DFT results

Co₂BeRb₂Se₄ [No. 134] by r2SCAN -> maximum atomic magnetic moment μ_max 2.26 Bohr magnetons, J_s 0.00 T, energy of the lowest non-ferromagnetic order relative to the ferromagnetic state -120 meV per magnetic atom
Hg1212 (Ba₂CaCu₂HgO₆) [No. 123] by r2SCAN -> maximum atomic magnetic moment μ_max 0.47 Bohr magnetons, J_s 0.00 T, energy of the lowest non-ferromagnetic order relative to the ferromagnetic state -42 meV per magnetic atom
RaNaSeF [No. 166] by HSE06 -> net spin moment 0.0 μB per atom
CrBeO₂ [No. 131] by r2SCAN+U -> volumetric mass density 4.25 g/cm^3
KAgS [Pnma] by PBE -> formation energy from the elements -0.7 eV/atom
Fe₃Ti₃Si₂B [No. 189] by PBE -> incompressibility 191 GPa
TlGaSe2 [I4/mcm] by HSE06 -> computed energy gap 0.9 eV [observed: TlGaSe2 (C2/c): band gap = 1.93 eV]
cubic scandium trifluoride by r2SCAN -> formation energy from the elements -4.3 eV/atom [observed: formation enthalpy = -4.2214 eV/atom (298 K)]
SmCuO2 [R-3m] by r2SCAN+rVV10 -> volume per atom 16 Å³/atom [observed: volume = 16.51 Å³/atom (diffraction)]
Rh₂HfLu [No. 225] by PBE -> volume per atom 18 Å³/atom
PdNiCo₆ [No. 194] by r2SCAN -> net spin moment 1.5 μB per atom
GaMoO3 [R-3] by HSE06 -> computed direct gap E_g^dir 3.40 eV, volumetric mass density 6.75 g/cm^3
silver bismuth diselenide (AgBiSe₂) [No. 156] by r2SCAN+rVV10 -> net spin moment 0.0 μB per atom
Hf₂Na₅F₁₃ [No. 12] by PBE -> volumetric mass density 4.28 g/cm^3, formation energy with respect to competing phases -11 meV/atom, cohesive energy (E_coh) 4.99 eV/atom
USbP [No. 129] by r2SCAN -> maximum atomic magnetic moment μ_max 2.01 Bohr magnetons, J_s 0.00 T, abs(P(E_F)) 0.0 %, energy of the lowest non-ferromagnetic order relative to the ferromagnetic state -9 meV per magnetic atom
Mg₃BaSe₄ [No. 194] by PBE -> formation energy from the elements -1.4 eV/atom